Calculated properties

We ran LDA on Ga4SeS3 (space group P3m1) and found that its ΔH$_f$ is -0.67 eV atom⁻¹.

When Al$_2$PAs (space group P3m1, #156) (biaxially strained by -1% in the (0001) plane) is calculated with r2SCAN, the ε$_s$ is 9.8.

When Cu$_2$VTi (space group Pmm2, #25) is calculated with optB86b-vdW, the electronic density of states near the Fermi level (within about 0.2 eV) is 0.776 states/eV per atom and the average Fermi velocity is 3.370 10⁵ m/s.

When zirconium nitride (space group P6$_3$/mmc, #194) (+1% strain applied along the [0001] axis) is calculated with AM05, the electronic density of states near the Fermi level (within about 0.2 eV) is 0.275 states/eV per atom.

When Ti$_2$ZrHfBa$_4$O$_{12}$ (space group I4/mmm, #139) (biaxially strained by +1% in the (001) plane) is calculated with PET-OMat-S (machine-learned potential), the mean atomic volume is 14.2 A^3/atom.

Experiment gives AgKO (I4/mmm) a volume of 22.40 Å³/atom (diffraction). When AgKO (space group I4/mmm, #139) is calculated with PBE, the mean atomic volume is 23.1 A^3/atom.

When VHfO$_4$ (space group P$\bar{4}$2$_1$m, #113) (biaxially strained by +2% in the (001) plane) is calculated with MACE-MPA-0 (machine-learned potential), the strain energy E$_s$ is 6.094 meV/atom and the half-trace of the in-plane stress tensor (compression negative) is 3.913 GPa.

We ran PBE on NbRb$_3$O$_8$ (space group I$\bar{4}$2m, #121) and found that its m$_e$* is 2.26 m_0.